Simulation summary

According to r2SCAN meta-GGA, Al3B2NP4 (space group R3m) has an average volume per atom of 14.7 A^3/atom.
At the MACE-MPA-0 (machine-learned potential) level, Al2N3Ti (space group Cmmm) shows an average volume per atom of 9.0 A^3/atom.
According to CHGNet 0.3.0 (machine-learned potential), Ga4Mn2RhRu5 (space group Cm) (+3% biaxial strain in the (010) plane) (remark: not the ground state) has an average volume per atom of 13.9 A^3/atom.
According to DFT-LDA, Co2MnTi (space group P4/mmm) has an average volume per atom of 11.4 A^3/atom.
According to PET-OMat-S (machine-learned potential), ordered Sn0.125Ge0.125Si0.75 (space group C2) (I-4 order) has an average volume per atom of 22.4 A^3/atom.
According to DFT (PBEsol), Al2CuNi2Pd (space group Amm2) has an average volume per atom of 12.3 A^3/atom.
At the r2SCAN meta-GGA level, AgAl3 (space group P6_3/mmc) shows an average volume per atom of 17.9 A^3/atom.
At the DFT (PBEsol) level, CoMg4 (space group Ibam) shows an average volume per atom of 19.3 A^3/atom.
According to rVV10, C5H5BO4 (space group P2_1/c) (+1.2% biaxial strain in the (001) plane) has an average volume per atom of 9.7 A^3/atom. Experiment gives unstrained C5H5BO4 (P21/c) a volume of 10.04 Å³/atom (100 K, diffraction).
At the DFT (PBEsol) level, NbPtAl (space group P-62m) shows an average volume per atom of 15.7 A^3/atom.
At the HSE06 hybrid DFT level, NaBeBi (space group P4/nmm) shows an average volume per atom of 22.8 A^3/atom.
According to DFT (PBEsol), FeB-type HfSi (space group Pnma) has an average volume per atom of 16.8 A^3/atom. When HfSi (Pnma) is measured, the volume is 16.97 Å³/atom (diffraction).
At the HSE06+D3 level, FI3 (space group Cmc2_1) shows an average volume per atom of 39.0 A^3/atom.
At the r2SCAN meta-GGA level, ferberite (FeWO4) (space group P2/c) shows an average volume per atom of 11.0 A^3/atom. Measurements on it find a volume of 11.31 Å³/atom (diffraction).
According to DFT (PBEsol), Cu3AsTe4 (space group Pmn21) (-0.75% biaxial strain in the (001) plane) has an average volume per atom of 25.6 A^3/atom.
At the SCAN+rVV10 level, SrCa3O4 (space group Pm-3m) shows an average volume per atom of 14.7 A^3/atom.
At the HSE06 hybrid DFT level, Sc4Mn4PbSi3 (space group I4mm) (spins alternating (101) planes) shows an average volume per atom of 18.8 A^3/atom.
According to rVV10, C20H18 (space group C2) (+3.6% biaxial strain in the (001) plane) has an average volume per atom of 8.9 A^3/atom. In the lab, unstrained C20H18 (C2) shows a volume of 9.16 Å³/atom (130 K, diffraction).
At the PET-OMAD-S (machine-learned potential) level, Ni4Ru3Al (space group Pmmm) (-0.75% biaxial strain in the (001) plane) shows an average volume per atom of 11.8 A^3/atom.
According to HSE06 hybrid DFT, CaNiSi2 (space group P6_3/mmc) has an average volume per atom of 17.3 A^3/atom.
At the r2SCAN meta-GGA level, PdSn4 (space group Ccce) shows an average volume per atom of 24.2 A^3/atom. In experiments on it, the volume is 23.55 Å³/atom (diffraction).
At the r2SCAN+D3(BJ) level, Nb2Re2S7Te (space group Pm) (+1% uniaxial strain along [010]) shows an average volume per atom of 19.4 A^3/atom.
At the DFT (PBEsol) level, Al5Ni2Ti (space group P2/m) shows an average volume per atom of 14.0 A^3/atom.
According to r2SCAN meta-GGA, NiFe (space group Pm-3m) has an average volume per atom of 11.5 A^3/atom. As measured, NiFe (P4/mmm) has a volume of 11.49 Å³/atom (diffraction).